First-principles data

Formula	Space group	System	Functional	Remark	Result	experiment
GeTiCSn	Pmm2	+1% biaxial strain in the (001) plane, other dimensions held	LDA	-	density of states N(E) averaged over approximately EF ± 0.2 eV 0.644 states/eV per atom	-
GaInAs2	P4/mmm	-	PBE	-	density of states N(E) averaged over approximately EF ± 0.2 eV 0.403 states/eV per atom; mean Fermi speed 8.434 10⁵ m/s	-
CoCu3Al5	P2/m	6 GPa	r2SCAN	-	density of states N(E) averaged over approximately EF ± 0.2 eV 0.306 states/eV per atom; spin polarisation of the electronic states near the Fermi level -15.93 %	-
Hf2ZrV	Imm2	(001) in-plane biaxial strain of -1%	PBE	-	density of states N(E) averaged over approximately EF ± 0.2 eV 1.347 states/eV per atom; mean Fermi speed 2.276 10⁵ m/s; spin polarisation of the electronic states near the Fermi level -29.88 %; max. atomic spin moment ms 1.311 μ_B; strain energy 1.021 meV atom⁻¹; mean in-plane normal stress in the tension-positive convention -0.792 GPa	-
LuSe	Fm-3m	on the lattice of LuS	PBE	-	density of states N(E) averaged over approximately EF ± 0.2 eV 0.405 states/eV per atom; mean Fermi speed 9.852 10⁵ m/s	-
rock-salt chromium nitride	Fm-3m	-	PBEsol	not the ground state	density of states N(E) averaged over approximately EF ± 0.2 eV 1.119 states/eV per atom; mean Fermi speed 2.606 10⁵ m/s; spin polarisation of the electronic states near the Fermi level 51.70 %; Hill shear modulus 101.5 GPa; isotropic Young's modulus in the Voigt–Reuss–Hill (VRH) scheme 264.5 GPa; elastic stiffness constant C11 458.7 GPa	Young's modulus 400 GPa (298 K); CrN (Fm-3m): C11 540 GPa (film, X-ray diffraction strain analysis of a polycrystalline coating)
V3InO6	R3	-	PBEsol	-	density of states N(E) averaged over approximately EF ± 0.2 eV 0.657 states/eV per atom; spin polarisation of the electronic states near the Fermi level 99.98 %; max. atomic spin moment ms 1.889 μ_B	-
PdZnAl4	I422	+2.4% biaxial strain in the (100) plane	LDA	-	density of states N(E) averaged over approximately EF ± 0.2 eV 0.360 states/eV per atom	-
beta-indium(III) selenide	R-3m	using the Sb2Se3 cell parameters	PBE+D3(BJ)	doubtful	density of states N(E) averaged over approximately EF ± 0.2 eV 0.082 states/eV per atom	-
Fe3Ni3C2	C2	-	PBEsol	-	density of states N(E) averaged over approximately EF ± 0.2 eV 0.773 states/eV per atom; spin polarisation of the electronic states near the Fermi level -32.01 %; max. atomic spin moment ms 1.879 μ_B	-
VW2CN2	Cm	(010) in-plane biaxial strain of -3%	PBE	-	density of states N(E) averaged over approximately EF ± 0.2 eV 0.311 states/eV per atom; strain energy 50.02 meV atom⁻¹; mean in-plane normal stress in the tension-positive convention -28.44 GPa	-
Ni2SSe	P4mm	-	LDA	-	density of states N(E) averaged over approximately EF ± 0.2 eV 1.137 states/eV per atom; mean Fermi speed 3.198 10⁵ m/s	-
MoVN2	P4/mmm	at 2.5 GPa	PBEsol	-	density of states N(E) averaged over approximately EF ± 0.2 eV 0.744 states/eV per atom	-
TaNb3C2N2	I4/mmm	-	SCAN	-	density of states N(E) averaged over approximately EF ± 0.2 eV 0.405 states/eV per atom	-
Al3B5C	Amm2	-	RPBE	-	density of states N(E) averaged over approximately EF ± 0.2 eV 0.171 states/eV per atom	-
Cr5VC4	P-3m1	-	PBEsol	-	density of states N(E) averaged over approximately EF ± 0.2 eV 0.886 states/eV per atom	-
CrNi3Tl2Se4	P-4m2	-	r2SCAN	doubtful	density of states N(E) averaged over approximately EF ± 0.2 eV 0.898 states/eV per atom; spin polarisation of the electronic states near the Fermi level 18.40 %; max. atomic spin moment ms 3.344 μ_B	-
Pt3S2Se4	Cm	+2% uniaxial strain parallel to [001]	MS2	-	density of states N(E) averaged over approximately EF ± 0.2 eV 0.113 states/eV per atom	-
Sr2TaSnO6	P4/mmm	-	PBEsol	-	density of states N(E) averaged over approximately EF ± 0.2 eV 0.221 states/eV per atom	-
RhCuAl4	P4/mmm	-	PBEsol	-	density of states N(E) averaged over approximately EF ± 0.2 eV 0.480 states/eV per atom	-
HfRuB	P-62m	-	PBE	-	density of states N(E) averaged over approximately EF ± 0.2 eV 0.248 states/eV per atom	-
TiVCd	I4mm	-	r2SCAN	-	density of states N(E) averaged over approximately EF ± 0.2 eV 0.950 states/eV per atom; mean Fermi speed 2.585 10⁵ m/s	-
Zr4Si3Ge	P2/m	-	rev-vdW-DF2	-	density of states N(E) averaged over approximately EF ± 0.2 eV 0.397 states/eV per atom	-
ZrN	P63/mmc	-	AM05	-	density of states N(E) averaged over approximately EF ± 0.2 eV 0.263 states/eV per atom	-
OsNBr	P-6m2	-	LDA	-	density of states N(E) averaged over approximately EF ± 0.2 eV 0.747 states/eV per atom	-
HfTi2TaSi4	Pmmm	16 GPa	r2SCAN	-	density of states N(E) averaged over approximately EF ± 0.2 eV 0.470 states/eV per atom	-
InAlBi2	R-3m	-	r2SCAN	-	density of states N(E) averaged over approximately EF ± 0.2 eV 0.573 states/eV per atom; mean Fermi speed 8.590 10⁵ m/s	-
NbMoS2Se2	Cm	-	rev-vdW-DF2	-	density of states N(E) averaged over approximately EF ± 0.2 eV 0.547 states/eV per atom	-
AgCu2Sn	Fm-3m	-	PBE	-	density of states N(E) averaged over approximately EF ± 0.2 eV 0.225 states/eV per atom; mean Fermi speed 11.82 10⁵ m/s	-
CuBiSe2	R3m	-	PBEsol	-	density of states N(E) averaged over approximately EF ± 0.2 eV 0.418 states/eV per atom; mean Fermi speed 4.217 10⁵ m/s	-
PtNiSi2	P4mm	+3% uniaxial strain parallel to [100]	r²SCAN+rVV10	-	density of states N(E) averaged over approximately EF ± 0.2 eV 0.247 states/eV per atom; mean Fermi speed 5.767 10⁵ m/s; strain energy 3.131 meV atom⁻¹; uniaxial stress (+ tensile, − compressive) 2.681 GPa	-
ScTiO3	Pm-3m	4 GPa	PBE+U	-	density of states N(E) averaged over approximately EF ± 0.2 eV 0.516 states/eV per atom	-